Computed values

- manganese(II) bromide (P-3m1): r2SCAN meta-GGA theoretical minimum direct band gap 3.15 eV [experiment: MnBr2 (P-3m1): band gap 5.1 eV (film, 2 layers, 1.7 K, scanning tunnelling spectroscopy)]
- potassium tantalate (Pm-3m): HSE06 hybrid DFT theoretical minimum direct band gap 4.21 eV [experiment: smallest direct gap 4.15 eV (295 K, spectroscopic ellipsometry)]
- cerussite (lead carbonate): HSE06+D3 (remark: D3 may have made this false) theoretical minimum direct band gap 4.78 eV [experiment: band gap 4.4 eV]
- rhombohedral bismuth triiodide, r2SCAN+rVV10 optimized structure: DD-r2SCANH with spin-orbit coupling theoretical minimum direct band gap 2.28 eV [experiment: smallest direct gap 1.96 eV (single crystal, spectroscopic ellipsometry)]
- Zn2MoO7Te (P21): HSE06 hybrid DFT theoretical minimum direct band gap 4.86 eV
- orthorhombic barium orthosilicate (Pnma), geometry optimized with r2SCAN: LC-ωPBE theoretical minimum direct band gap 11.98 eV
- copper iron selenide (P-42m): PBE0 theoretical minimum direct band gap 2.27 eV
- Sr2PbO4-type cadmium stannate, geometry optimized with r2SCAN: TASK theoretical minimum direct band gap 2.03 eV
- cotunnite-type lead bromide, r2SCAN+rVV10 optimized structure: DD-r2SCANH with spin-orbit coupling theoretical minimum direct band gap 4.05 eV [experiment: band gap 4.1 eV (8 K, two-photon excitation spectroscopy)]
- claudetite (arsenic trioxide) (P21/c), r2SCAN+rVV10 optimized structure: G0W0@HSE06 theoretical minimum direct band gap 6.52 eV [experiment: band gap 4.0 eV (monoclinic)]
- SnCdNa2S4 (C2): rVV10 theoretical minimum direct band gap 1.65 eV
- YbCl2 (Pbca): r2SCAN+D3 theoretical minimum direct band gap 1.43 eV